ordered TiIn0.5Al1.5 in Cmmm
functional: DFT-LDA
volume: 16.1 Å³/atom

BaVNiP2 in I-4m2, -0.8% biaxial strain in the (110) plane
functional: r2SCAN meta-GGA
volume: 19.3 Å³/atom

Au2Cu2Mo in P-3m1
functional: GGA-PBEsol
volume: 14.7 Å³/atom

ZnAg2Sc3 in P4/mmm
functional: MACE-MPA-0 (machine-learned potential)
volume: 19.9 Å³/atom

GaRhMg in P-62m
functional: PET-MAD-S 1.6 (machine-learned potential)
volume: 16.1 Å³/atom

tetradymite-type Bi2Te2Se, -3% uniaxial strain along [1-100]
functional: PET-OMat-S+D3(BJ) (machine-learned potential)
volume: 31.5 Å³/atom

BiSI in P3m1
functional: PET-OMat-S+D3(BJ) (machine-learned potential)
volume: 31.8 Å³/atom
observed: BiSI (Pnma): volume = 29.62 Å³/atom (diffraction)

Zn3Hg2Se4Te in R3m
functional: GGA-PBEsol
volume: 25.8 Å³/atom

Li2YBa in P4/mmm
functional: r2SCAN meta-GGA
volume: 33.3 Å³/atom

CsCu3S2 in C2/m
functional: PET-OMat-S (machine-learned potential)
volume: 19.8 Å³/atom

BaMgCu in P4/nmm
functional: r2SCAN meta-GGA
volume: 30.3 Å³/atom

Bi2Te3 in C2/m
functional: r2SCAN+D3(BJ)
volume: 35.6 Å³/atom
observed: Bi2Te3 (R-3m): volume = 33.95 Å³/atom (diffraction)

In4PAs2Sb in P-4m2
functional: GFN1-xTB (tight binding)
volume: 29.2 Å³/atom

Al2Sr3O6 in I4/mmm, +1.6% biaxial strain in the (001) plane
functional: PET-OMAD-S+D3(BJ) (machine-learned potential)
volume: 12.7 Å³/atom

Zn5MgSe6 in Cm
functional: r2SCAN+D3(BJ)
volume: 22.9 Å³/atom

AlAgTe2 in Pmn21, -0.8% biaxial strain in the (100) plane
functional: HSE06 hybrid DFT
volume: 30.8 Å³/atom
observed: unstrained AlAgTe2 (I-42d): volume = 29.31 Å³/atom (diffraction)